Computed values

BaCdBiBr (space group R$\bar{3}$m) by r²SCAN+SOC (remark: doubtful: the gap is so narrow that the bands may be crossed or inverted) => calculated E$_{g}$ (direct) 0.036 eV
Mg$_{4}$InGaAs$_{2}$N$_{8}$ (space group Pm), with the lattice vectors of Mg$_{4}$InGaSb$_{2}$N$_{8}$ by DFT (r2SCAN) => calculated E$_{g}$ (direct) 1.834 eV
Ga$_{2}$Al$_{3}$P$_{3}$N$_{2}$ (space group R3m) by HSE03+SOC (remark: doubtful: the gap is so narrow that the bands may be crossed or inverted) => calculated E$_{g}$ (direct) 0.124 eV
YSc$_{2}$AlN$_{4}$ (space group R$\bar{3}$m) by r²SCAN+D3(BJ)-ATM (remark: without LO-TO splitting) => maximum zone-center phonon frequency (no LO-TO splitting) 691 cm^-1
CsRbCaCl$_{4}$ (space group I4mm), (001) in-plane biaxial strain of -2.4% by DFT (r2SCAN) => elastic strain energy 6.451 meV/atom, mean in-plane normal stress in the tension-positive convention -1.320 GPa
Na$_{2}$HfAs$_{2}$ (space group P$\bar{3}$m1) by PET-OMat-S (machine-learned potential) => frequency of the lowest Γ-point optical mode (negative values denote imaginary frequencies) 83.82 cm^-1
MgBiS$_{2}$Br (space group C2/m) by PET-MAD-S 1.6 (machine-learned potential) => mean atomic volume 24.1 Å^3/atom
Au$_{3}$Ag$_{2}$ (space group C2/m), at p = 4 GPa by MACE-MPA-0 (machine-learned potential) (remark: without LO-TO splitting) => maximum zone-center phonon frequency (no LO-TO splitting) 149 cm^-1
Mn$_{2}$FeGa (space group P4/mmm) by HISS (remark: doubtful: it relaxed to a cell whose proportions differ from the given one's by over 8%) => density of states N(E) averaged over approximately E$_{F}$ ± 0.2 eV 0.221 states/eV per atom, near-E$_{F}$ spin polarization 5.38 %, largest on-site spin moment 4.289 Bohr magnetons
Mg$_{2}$TeH$_{2}$ (space group I4/mmm) by MS2 (remark: doubtful: it includes the strain energy of another functional's geometry) => ΔH$_{f}$ -0.39 eV atom⁻¹
TiRhCuSn (space group F-43m) by DFT-PBEsol => frequency of the lowest Γ-point optical mode (negative values denote imaginary frequencies) 108.4 cm^-1
La$_{2}$AsS (space group P4/mmm) by HISS => density of states N(E) averaged over approximately E$_{F}$ ± 0.2 eV 0.285 states/eV per atom, mean Fermi velocity ⟨v$_{F}$⟩ 8.583 10⁵ m/s, G$_{Hill}$ 48.79 GPa, VRH-averaged elastic modulus E 121.8 GPa, C11 140.5 GPa, C12 73.35 GPa
Sc3GaAlN5 (space group I4mm) by hybrid DFT (HSE06) => mean atomic volume 10.4 Å^3/atom
MnFe$_{2}$Co$_{3}$ (space group P4/mmm), (110) in-plane biaxial strain of +2.4% by HISS => calculated energy band gap 0.00 eV
SiP (space group R3m) by HSE06+D3(BJ) => calculated energy band gap 0.86 eV; vs experiment: SiP (Cmc21): band gap 1.71 eV
NbMoS$_{3}$Se (space group P3m1), +1.5% axial strain in the [11$\bar{2}$0] direction by rVV10 => mean atomic volume 20.1 Å^3/atom
Li$_{2}$TlAlSe$_{4}$ (space group I$\bar{4}$) by vdW-DF-C09 => ΔH$_{f}$ -0.86 eV atom⁻¹
Al2B4N5Sb (space group R3) by DFT (r2SCAN) => calculated density 4.076 g/cm3, average nearest-neighbor distance 1.666 Å, unit cell dimension a 5.078 Å, unit-cell parameter c 15.82 Å, mean distance d$_{avg}$ of the 3 nearest atoms from the Sb site 2.164 Å
HfZrPtSe$_{3}$STe$_{2}$ (space group Cm) by PET-OMat-S+D3(BJ) (machine-learned potential) (remark: doubtful: the cell and its end members may not have kept one structure) => enthalpy of mixing ΔH$_{mix}$ from the Cm end members Hf$_{2}$PtSe$_{3}$STe$_{2}$ and Zr$_{2}$PtSe$_{3}$STe$_{2}$ -2.593 meV/atom
Ba$_{4}$N$_{2}$HCl (space group R$\bar{3}$m), with the lattice vectors of Sr$_{4}$N$_{2}$HCl by DFT-PBEsol (remark: without LO-TO splitting) => maximum zone-center phonon frequency (no LO-TO splitting) 925 cm^-1
CaSnS2 (space group P4/mmm), +3% biaxial strain in the (001) plane by DFT (r2SCAN) => unit cell dimension a 4.195 Å, unit-cell parameter c 5.705 Å, calculated density 3.687 g/cm3, average nearest-neighbor distance 2.852 Å, minimum first-shell coordination distance d$_{min}$ of S 2.852 Å, distance from sulfur to the furthest atom in its first coordination sphere 2.966 Å
SrMgS$_{2}$O$_{8}$ (space group P$\bar{3}$m1), with the lattice vectors of CaMgS$_{2}$O$_{8}$ by hybrid DFT (HSE06) => calculated energy band gap 8.14 eV
PtNiGe$_{2}$Si$_{2}$ (space group R$\bar{3}$m), +2.4% axial strain in the [0001] direction by AM05 => calculated energy band gap 0.00 eV
TiV$_{2}$CN$_{2}$ (space group I4mm) by PET-OMAD-S (machine-learned potential) => C44 134.6 GPa, Poisson's ratio from the Hill-averaged bulk and shear moduli 0.244, longitudinal sound speed in the polycrystalline material 9.162 km/s, S-wave velocity of the polycrystalline material 5.329 km/s, θ$_{D}$^el 849.6 K
SiC (space group P-6m2) by r²SCAN+rVV10 => calculated energy band gap 2.08 eV; vs experiment: SiC (4H polytype, P63mc): band gap 3.26 eV
In2BN2P (space group Imm2) by hybrid DFT (HSE06) => calculated E$_{g}$ (direct) 0.803 eV
CSi$_{13}$ (space group R3m) by DFT-PBEsol => density of states N(E) averaged over approximately E$_{F}$ ± 0.4 eV 0.072 states/eV per atom, G$_{Hill}$ 58.97 GPa, VRH-averaged elastic modulus E 147.4 GPa, C11 172.3 GPa, C12 60.96 GPa, C13 50.42 GPa
Sn$_{3}$Ge$_{2}$Pb (space group I$\bar{4}$m2) by mBEEF => density of states N(E) averaged over approximately E$_{F}$ ± 0.2 eV 0.095 states/eV per atom
Sc$_{2}$TiZnC (space group P4/mmm) by DFT-PBEsol => C33 274.0 GPa, C44 82.07 GPa, Poisson's ratio from the Hill-averaged bulk and shear moduli 0.200, longitudinal sound speed in the polycrystalline material 7.314 km/s, S-wave velocity of the polycrystalline material 4.480 km/s, θ$_{D}$^el 580.3 K
CaPtLi$_{2}$ (space group P4/mmm) by BLYP => ΔH$_{f}$ -0.59 eV atom⁻¹
HgPtCl$_{6}$ (space group C2/m), +1.5% axial strain in the [001] direction by r²SCAN+D3(BJ) => elastic strain energy 0.473 meV/atom, uniaxial stress (tension positive) 0.412 GPa
LaInF$_{4}$ (space group C2/c) by DFT (r2SCAN) => mean atomic volume 20.8 Å^3/atom